Simulation summary

Ti$_2$WHfO$_8$ [Cmm2], Bi atom occupying a Ti lattice site (BiTi) (site 2 of 2), 1 out of 4 | PBEsol | substitution energy 5.2 eV
IrPtSi2 [Pmn21] | PBEsol | unit-cell parameter a 3.543 Å | lattice constant b 5.427 Å | c-axis length 6.031 Å | crystallographic density D$_x$ 12.70 g/cm³ | mean nearest-neighbour distance 2.404 Å | shortest interatomic distance 2.402 Å
corundum-type In2O3 [R-3c], (0001) surface, 4.9 Å film | PBEsol (remark: doubtful: it includes the strain energy of another functional's geometry) | surface energy σ 1.2 J/m2
Ni$_2$PtFe (110) surface [Pmmm], film thickness 4.2 Å | PBEsol | net spin moment 1.2 μB per atom
3C-silicon carbide (110) surface [F-43m], 7.7 Å thick hydrogen-passivated film | r2SCAN+D3(BJ) | computed lowest direct bandgap 2.599 eV; vs lab value: bulk SiC (3C, F-43m): smallest direct gap 6.0 eV (298 K)
Ti$_2$ZrHfPb$_4$O$_{12}$ [I4mm] | HSEsol (remark: doubtful: it includes the strain energy of another functional's geometry) | Pb$_2$ZrTiO$_6$–Pb$_2$HfTiO$_6$ mixing energy (P4mm endmembers as reference) 0.080 meV/atom
W4Mo3 [I4/mmm] | PET-OMAD-S (machine-learned potential) | incompressibility 282 GPa
argutite (germanium dioxide) | HSE06@PBE | computed largest E$_g$ near the Fermi energy 3.547 eV | computed ε(lowest unoccupied) − ε(highest occupied) 3.547 eV; vs lab value: optical gap 5.35 eV (rutile, direct-allowed transition)
TaSiC$_2$ [P3m1], As atom occupying a C lattice site (AsC) (next to 1 Si and 3 Ta), 1 out of 16 | optB88-vdW (remark: doubtful: it includes the strain energy of another functional's geometry) | substitution energy 2.5 eV
TaWMoN3 [Pmn21], neutral Ta vacancy, 24-atom cell, from the pure elements | MACE-MPA-0 (machine-learned potential) | formation energy E$_f$ 1.4 eV
tellurium dioxide [P4$_3$2$_1$2], F atom occupying an O lattice site (FO), 1 out of 16 | PBE (remark: doubtful) | maximum spin magnetic moment on a single atom 0.421 μB
Mg$_4$CdO$_5$ [Cm] | PBE | formation energy from the elements -2.3 eV/atom
keatite (silica) | non-SCC DFTB (tight binding) | atomic volume 13 Å3/atom; vs lab value: volume 13.22 Å³/atom (293 K, diffraction)
rutile VO2 [P42/mnm], (001) surface, 7.0 Å film | PBEsol | mean nearest-neighbour distance 1.821 Å | vertical distance between the film's topmost and bottommost nuclei 5.597 Å | shortest interatomic distance 1.761 Å
CdMg$_3$O$_4$ [P3m1] | PBEsol (remark: doubtful) | total (electronic + ionic) dielectric constant 7
rock-salt InN [Fm-3m] | PBE | atomic volume 13 Å3/atom; vs lab value: InN (P63mc): volume 15.39 Å³/atom (diffraction)
Mo$_2$MnMgN$_4$ [P-3m1] | PBEsol | net spin moment 0.2 μB per atom
VSr$_2$O$_4$, thin (001)-oriented layer, approximately 13 Å thick, with Ba on the outermost Sr sites | r2SCAN | electron work function 1.2 eV
Ag$_3$LiH$_4$F$_8$ [R-3m] | PBEsol | computed energy band gap 1.7 eV
ScSbSe$_2$Te [R3m] | PBE+D3(BJ) | computed energy band gap 0.5 eV
CaNi2Si [P63/mmc] | PBEsol | unit-cell parameter a 3.946 Å | c-axis length 9.726 Å | crystallographic density D$_x$ 4.699 g/cm³ | mean nearest-neighbour distance 2.441 Å | shortest interatomic distance 2.312 Å; vs lab value: a = 4.004, c = 9.886 Å (diffraction)
iron, thin (111)-oriented layer, approximately 8 Å thick, with Ag on the outermost Fe sites | LDA | electron work function 4.6 eV
Cd$_5$S$_3$SeTe [Cm], neutral vacant Cd site (VCd) (site 4 of 5), supercell size: 30 atoms, reference: pure elements | PBE+D3 (remark: doubtful: it includes the strain energy of another functional's geometry) | formation energy E$_f$ 3.5 eV
AlGa$_2$N$_3$ (010) surface [Immm], film thickness 4.2 Å | PBEsol | surface energy σ 1.2 J/m2
GaAl2N3 [Cmc21] | PBEsol | formation energy from the elements -1.2 eV/atom
wurtzite ZnSe [P63mc], (10-10) surface, 10.5 Å film | HSE06 | electron affinity χ 3.6 eV; vs lab value: ZnSe (cubic, F-43m): electron affinity 4.09 eV
GaInO3 [R-3], (0001) surface, 9.4 Å film | PBEsol | surface energy σ 1.2 J/m2
nickel monosilicide (110) surface [Pmmn], film thickness 8.8 Å | r2SCAN | electron work function 4.9 eV; vs lab value: NiSi (Pnma): work function 4.82 eV
Y$_2$TeO$_6$ (10-11) surface [R-3], film thickness 14.7 Å | PBE | ionisation energy 5.9 eV
TiLuO$_3$Cl (100) surface [C2/m], film thickness 9.5 Å | PBE | ionisation energy 6.2 eV
Mn$_2$CrTe$_3$ [P-1], Bi atom occupying a Cr lattice site (BiCr), 1 out of 4 | PBEsol | unit-cell parameter a 4.036 Å | lattice constant b 6.288 Å | c-axis length 10.87 Å | mean dopant-site bond length (CN = 8) 3.098 Å | per-atom volume change ΔV/V$_0$ 7.819 %
GaAl$_3$As$_4$ [Pm-3m] | PET-OMat-S (machine-learned potential) | Θ$_D$ (elastic) 340.9 K